First-principles data

compound; symmetry; experiment; theory; calculated E_gap [eV]
Sr2Zr7O16; P-31m, #162; -; r2SCAN meta-GGA; 4.1
NO2F (nitryl fluoride); Fmm2, #42; -; HSE06 hybrid DFT; 6.6
CdAlGe3Si3AsS; R3m, #160; -; r2SCAN meta-GGA; 0.0
Ba3MnO4(PO4); R3m; -; HSE06 hybrid DFT; 3.8
niningerite (magnesium monosulfide); -; -; HSE06 hybrid DFT; 3.8
ZrCl2 (zirconium(II) chloride); P6_3/mmc, #194; -; optB86b-vdW; 0.8
stoiberite (Cu5V2O10); -; Cu5V2O10 (P21/c): band gap = 2.03 eV (film, spectroscopic ellipsometry); r2SCAN+U; 1.4
Cs2SnBr2F2; Pnma, #62; -; DD-r2SCANH with spin-orbit coupling; 5.8